Simulation summary

1. SnGeTe2, two-dimensional crystal, +1% in-plane biaxial strain: DFT (PBEsol) (remark: doubtful) ionization potential 4.09 eV
2. MoSnS4 in P2/m: rVV10 (remark: without LO-TO splitting) top optical phonon 328 cm⁻¹
3. CuAu-I-type Ga2AsSb: DFT (PBE) (remark: doubtful) shear modulus (Hill average) 28.93 GPa, Young's modulus (Hill average) 73.40 GPa, elastic constant C11 90.72 GPa, elastic constant C12 30.67 GPa, elastic constant C13 37.00 GPa, elastic constant C33 84.51 GPa
4. W2Te3S, two-dimensional crystal, +1.5% in-plane biaxial strain: rVV10 (remark: doubtful) ionization potential 5.23 eV
5. TeF4 in P212121: PBE+D3(BJ) lattice constant a 5.485 Å, lattice constant b 5.954 Å, lattice constant c 9.833 Å, density 4.211 g/cm³, mean distance to the nearest neighbour 1.962 Å [observed: a = 5.36, b = 6.22, c = 9.64 Å (diffraction, on the paper's own axes), density = 4.21 g/cm³]
6. In2TeSe in R3m, #160: PET-OMat-S+D3(BJ) (machine-learned potential) bulk modulus 26 GPa
7. Ca2TeSe in P4mm, P4mm order with 50% unlike pairs: PBE+D3(BJ) energy relative to the P4/nmm order 5.206 meV/atom
8. YLaCl6 in P-6, #174, under biaxial strain of +1% in the (0001) plane: DFT (PBEsol) (remark: doubtful) hole mass (harmonic mean over directions) 1.782 m_e